According to LDA (VWN), ordered PbS0.25Se0.5Te0.25 (C2/m) (uniaxial strain ε = +1% along [010]) (remark: doubtful: the gap is so narrow that the bands may be inverted) has a CBM effective mass of 0.11 m_0.

According to GFN1-xTB (tight binding), SnSi6C7 (R3m) (uniaxial strain ε = -2.25% along [0001]) has a hole effective mass (harmonic mean over directions) of 1.092 m_0.

At the DFT-PBE level, rutile MgF2 (P42/mnm) (remark: doubtful: it includes the strain energy of another functional's geometry) shows an energy per atom referenced to the Pa-3 structure of -66.81 meV/atom.

According to PBE+D2, SnFeGe (Ima2) (ferromagnetic configuration) (remark: doubtful: it includes the strain energy of another functional's geometry) has a ΔEf of -0.02 eV per atom.

At the PBE+D3(BJ) level, Sr2N (R-3m) shows a DOS within ~0.2 eV of EF of 0.342 states/eV per atom and an average Fermi velocity of 4.423 10⁵ m/s.

Experimentally, BP (F-43m) has a volume of 11.68 Å³/atom (diffraction). According to PBEsol+D3, BP (Fm-3m) has a V/N of 9.7 A^3/atom.

According to PET-MAD-S 1.6 (machine-learned potential), Li4AgCuAs2 (R3m) has a V/N of 14.3 A^3/atom.

According to BLYP, Na6S5O (P31m) (-1.5% biaxial strain in the (0001) plane, other dimensions held) has a calculated bandgap energy of 0.71 eV.